With HSE, we obtain for a (100)-oriented surface of Y2O2Te [I4/mmm, #139] (film 7.8 angstroms in thickness) an E_vac − E_VBM of 3.32 eV.

Calculations on an isolated sheet of Sb2STe2 [R3m, #160] (layer number N = 1) with PBEsol+D3(BJ) (remark: doubtful) yield an E_vac − E_VBM of 4.71 eV.

Calculations on an isolated sheet of ordered Hf0.5Zr0.5Se2 [P21/m, #11] (layer number N = 1) with PBE+D3(BJ) yield an E_vac − E_VBM of 5.48 eV.

Calculations on an isolated sheet of Mo4S6TeSe with GGA-PBEsol (remark: doubtful) yield an E_vac − E_VBM of 6.03 eV.

Calculations on an isolated sheet of Sn2ZnO3 [P21/m, #11] (2L) with HSE06@PBE yield an E_vac − E_VBM of 4.81 eV.

Calculations on a (10-10)-oriented surface of Sn3SeTe2 [P-3m1, #164] (film 15.1 angstroms in thickness) with HSE yield an E_vac − E_VBM of 4.39 eV.

With r²SCAN, we obtain for a (110)-oriented surface of ordered Ba0.5Sr0.5Si2 [C2221, #20] (film 20.0 angstroms in thickness) an E_vac − E_VBM of 3.33 eV.

Calculations on an isolated sheet of MgCd2Cl6 [P-31m, #162] (2L) with r2SCAN+D3(BJ) yield an E_vac − E_VBM of 8.31 eV.

With HSE, we obtain for a sheet of Sb2Se3 [Pnma] (2 layers) an E_vac − E_VBM of 5.32 eV. As measured, Sb2Se3 (orthorhombic, Pbnm setting, Pnma) has an ionisation energy of 5.13 eV ((100) face, XPS valence band edge and secondary electron cut-off).

With GGA-PBE, we obtain for a (110)-oriented surface of ordered Mg0.75Zn0.25O [P4/mmm, #123] (film 8.5 angstroms in thickness) an E_vac − E_VBM of 4.64 eV.

With r2SCAN+D4, we obtain for a (100)-oriented surface of theta-Al2O3 (film 11.5 angstroms in thickness) an E_vac − E_VBM of 7.27 eV.

Calculations on an isolated sheet of MnReS4 [P-1, #2] (2L) with GGA-PBE (remark: doubtful) yield an E_vac − E_VBM of 5.65 eV.

With HSE06@PBE, we obtain for a (010)-oriented surface of GeZrO4 [Cmmm, #65] (film 10.0 angstroms in thickness) an E_vac − E_VBM of 8.11 eV.

Calculations on an isolated sheet of ordered Sn0.5Ge0.5S with GGA-PBEsol yield an E_vac − E_VBM of 4.87 eV.

With optB88-vdW, we obtain for a (001)-oriented surface of B1 ScN (film 13.6 angstroms in thickness) an E_vac − E_VBM of 3.54 eV.

With PBE+D3, we obtain for a (11-20)-oriented surface of ordered Mg0.25Zn0.75O [P3m1, #156] (film 6.5 angstroms in thickness) an E_vac − E_VBM of 5.95 eV.

With r2SCAN+rVV10, we obtain for an isolated sheet of MnPS3 [C2/m, #12] (layer number N = 1) (remark: not the ground state) an E_vac − E_VBM of 5.71 eV.

With r²SCAN, we obtain for an isolated sheet of BN [Fmm2, #42] (4L) an E_vac − E_VBM of 5.91 eV.

With DFT-LDA, we obtain for a (10-10)-oriented surface of ordered PbS0.75Se0.25 [R-3m, #166] (film 6.1 angstroms in thickness) an E_vac − E_VBM of 4.82 eV.

With PBE+D4, we obtain for a (100)-oriented surface of Ga2AlSb3 [I-4m2, #119] (film 8.8 angstroms in thickness) an E_vac − E_VBM of 4.68 eV.

Calculations on a (001) surface slab of ZrO2 (thickness ≈ 14 Å, Se substituted for the outermost O) with HSE06@PBE yield an E_vac − E_VBM of 6.78 eV.

Calculations on a (100)-oriented surface of SnSi2Ge3 [I-4m2, #119] (d_slab = 8.1 Å, hydrogen termination) with GGA-PBE yield an E_vac − E_VBM of 4.37 eV.

With HSE06@PBE, we obtain for an isolated sheet of AlCl3 [C2/m, #12] (2L) an E_vac − E_VBM of 8.83 eV.

Calculations on the (11-20) surface of InAl2P3 [P3m1] (7.9 Å film) with HSEsol yield an E_vac − E_VBM of 6.09 eV.

Calculations on a (010)-oriented surface of Ba2Bi2O2Se3 [C2/m, #12] (film 4.2 angstroms in thickness) with GGA-PBEsol yield an E_vac − E_VBM of 5.01 eV.

With r²SCAN, we obtain for the (111) surface of cuprite-type Ag2O [Pn-3m] (8.0 Å film) an E_vac − E_VBM of 5.17 eV.

Calculations on a sheet of AlBP2 with SCAN yield an E_vac − E_VBM of 5.46 eV.

With r²SCAN, we obtain for a (10-11)-oriented surface of BaCd2P2 [P-3m1, #164] (film 6.9 angstroms in thickness) an E_vac − E_VBM of 3.69 eV.

Calculations on a (110) surface slab of SrS (thickness ≈ 8 Å, Ca substituted for the outermost Sr) with GGA-PBEsol yield an E_vac − E_VBM of 4.66 eV.

With GGA-PBE, we obtain for the (11-20) surface of In2CO [P3m1] (7.4 Å film) an E_vac − E_VBM of 4.90 eV.

With PBE+D3, we obtain for a (10-10)-oriented surface of 4H-SiC (d_slab = 10.7 Å, hydrogen termination) an E_vac − E_VBM of 5.04 eV.

Calculations on the (100) surface of CuGaS2 [Pmn21] (5.7 Å film) with PW91 yield an E_vac − E_VBM of 5.43 eV.